GGA-PBE predicts that orthorhombic TiTaAl₄ in Amm2 (+2% biaxial strain in the (010) plane, other dimensions held) has a DOS within ~0.2 eV of E_F of 0.455 states/eV per atom, an elastic strain energy of 11.15 meV per atom and a mean in-plane stress σ_∥ (positive = tensile) of 5.251 GPa.
GGA-PBEsol predicts that monoclinic ordered NiSi₀.₂₅Ge₀.₇₅ in Pm (at 3 GPa) has a DOS within ~0.2 eV of E_F of 0.286 states/eV per atom.
r2SCAN+rVV10 gives YTaP2Cl2 in R-3m (at 6 GPa) a DOS within ~0.2 eV of E_F of 0.430 states/eV per atom.
GGA-PBEsol predicts that CoPdPAs in Pmm2 has a DOS within ~0.2 eV of E_F of 0.618 states/eV per atom.
GGA-PBEsol predicts that orthorhombic TiTaSi₄ in Amm2 has a DOS within ~0.2 eV of E_F of 0.434 states/eV per atom.
r²SCAN gives trigonal TiCrAlC in P3̄m1 (-1% biaxial strain in the (0001) plane) a DOS within ~0.2 eV of E_F of 0.440 states/eV per atom.
optB88-vdW predicts that C15 ZrZn2 in Fd-3m (at 2.5 GPa) has a DOS within ~0.2 eV of E_F of 1.264 states/eV per atom.
WC predicts that orthorhombic TaRuIrCo in Pmmm (-0.8% uniaxial strain along [100]) has a DOS within ~0.2 eV of E_F of 0.913 states/eV per atom and an average electron speed at the Fermi level of 3.740 10⁵ m/s.
GGA-PBE predicts that orthorhombic GeMoCSn in Pmm2 has a DOS within ~0.2 eV of E_F of 0.499 states/eV per atom and an average electron speed at the Fermi level of 4.747 10⁵ m/s.
vdW-DF-C09 predicts that 1T-platinum diselenide (+2.4% biaxial strain in the (0001) plane, other dimensions held) has a DOS within ~0.2 eV of E_F of 0.246 states/eV per atom, an elastic strain energy of 16.25 meV per atom and a mean in-plane stress σ_∥ (positive = tensile) of 5.015 GPa.
WC gives orthorhombic FeNiB₂ in Pmn2₁ (+1.5% uniaxial strain along [100]) (remark: doubtful) a DOS within ~0.2 eV of E_F of 0.277 states/eV per atom.
GGA-PBEsol gives α-tin (+3% uniaxial strain along [111], other dimensions held) a DOS within ~0.2 eV of E_F of 0.084 states/eV per atom, an elastic strain energy of 6.079 meV per atom and a stress along the uniaxial loading direction (positive for tension) of 2.125 GPa.
WC predicts that Ag3Sn in Fm-3m has a DOS within ~0.2 eV of E_F of 0.217 states/eV per atom and an average electron speed at the Fermi level of 11.77 10⁵ m/s.
r²SCAN predicts that Ta4Ti2N3 in C2/m has a DOS within ~0.2 eV of E_F of 0.288 states/eV per atom.
vdW-DF-C09 predicts that iridium has a DOS within ~0.2 eV of E_F of 0.926 states/eV per atom, an average electron speed at the Fermi level of 7.861 10⁵ m/s, a G_Hill of 227.4 GPa, a Young's modulus (Voigt–Reuss–Hill average) of 565.0 GPa, a c11 of 599.7 GPa and a c12 of 247.8 GPa. In experiments on it, the shear modulus is 209 GPa (polycrystal, 298 K), the Young's modulus is 530 GPa (fcc, approximate), the C11 is 580 GPa (single crystal, 300 K) and the C12 is 242 GPa (single crystal, 300 K).
rev-vdW-DF2 gives AlVGeN in P-6m2 (at 1.5 GPa) (remark: doubtful) a DOS within ~0.2 eV of E_F of 0.712 states/eV per atom.